Computed values

r²SCAN+rVV10 run on NiWF6 in R-3 finished: computed E_gap = 0.6 eV
HSE06 run on Hf2MoN3 in Immm finished: computed E_gap = 0.0 eV
PBEsol run on HfRh2Ga in Immm finished: computed E_gap = 0.0 eV
PBEsol run on LaCo2Si in R-3m finished: computed E_gap = 0.0 eV
HSE06 run on AlB4N5 in Imm2, under biaxial strain of +1% in the (001) plane finished: computed E_gap = 4.6 eV
WC run on HfZrMo3Cr in R3m finished: computed E_gap = 0.0 eV
HSE06 run on CuAuSn in I4/mmm, +4.5% uniaxial strain along [110] finished: computed E_gap = 0.0 eV
evGW0@r²SCAN run on Ga2AlPAs2 in P3m1, under biaxial strain of +1.5% in the (0001) plane finished: computed E_gap = 1.8 eV
optB88-vdW run on PtGeS2Se in C2/m finished: computed E_gap = 0.8 eV
HSE06 run on SrGaPO in P3m1, lattice fixed to that of BaGaPO finished: computed E_gap = 2.3 eV
HISS run on BiMoN3 in Cmcm finished: computed E_gap = 1.4 eV
r²SCAN+D3(BJ) run on 1T-HfSe2 in P-3m1, -1.6% uniaxial strain along [11-20] (remark: doubtful: two programs disagree under rev-vdW-DF2) finished: computed E_gap = 0.6 eV; vs experiment: unstrained HfSe2 (CdI2-type layered hexagonal, P-3m1): band gap = 1.22 eV (single crystal, 300 K, optical absorption)
HISS run on Pb3STe2 in P-3m1 finished: computed E_gap = 1.1 eV
GW (G₀W₀@PBE) run on InAlN2 in R3m, under biaxial strain of -1.5% in the (10-10) plane finished: computed E_gap = 1.8 eV; vs experiment: Al0.5In0.5N (alloy, wurtzite, P63mc): optical gap = 2.56 eV (film, sputtered on sapphire, degenerate n-type 10^20-10^21 cm-3, Burstein-Moss shifted)
PBE0 run on Ca2LaTaO6 in R-3, -0.8% biaxial strain in the (0001) plane finished: computed E_gap = 6.2 eV
HSE06 run on Mg4STe3 in Cm finished: computed E_gap = 2.8 eV
r²SCAN0 run on CsSiS3 in P-1, uniaxial [100] strain of +1.5% finished: computed E_gap = 4.2 eV
HSE06 run on SnPbHf2O6 in R3m finished: computed E_gap = 3.5 eV
OFR2 run on PbGeTe4 in I422, (001)-plane biaxial strain: +1%, cell clamped out of plane finished: computed E_gap = 0.0 eV
PBEsol run on BaPdZnIn in R3m finished: computed E_gap = 0.0 eV
AK13 run on In2BiAs in I-42d finished: computed E_gap = 0.0 eV
ωB97X run on Ag2CdGeSe2S2 in C2 finished: computed E_gap = 5.5 eV
HSE06 run on HgGaAlS3Se in P1, (010)-plane biaxial strain: -3%, cell clamped out of plane finished: computed E_gap = 2.6 eV
HSE06 run on CsRbTe2 in Pmc21, (001)-plane biaxial strain: +2%, cell clamped out of plane finished: computed E_gap = 1.8 eV
r2SCAN run on RbCdCl3 in P63/mmc finished: computed E_gap = 4.2 eV
HSE06 run on La2Tl2SSe3 in P3m1 finished: computed E_gap = 2.4 eV
HSE06 run on open-framework Si (Si24) finished: computed E_gap = 1.0 eV; vs experiment: band gap = 1.3 eV (Si24, orthorhombic, direct, approximate value)
LAK run on Heusler ScNi2In finished: computed E_gap = 0.0 eV
DD-RSH-CAM run on RbCl in R3m finished: computed E_gap = 8.5 eV; vs experiment: RbCl (NaCl type, Fm-3m): band gap = 8.2 eV
B1WC run on Li4ZnN2 in R-3m finished: computed E_gap = 2.1 eV
r2SCAN run on SrAl2C2 in P-3m1 finished: computed E_gap = 0.7 eV
optB88-vdW run on Hf2ZnCd in P4/mmm, lattice fixed to that of Hf2ZnIn finished: computed E_gap = 0.0 eV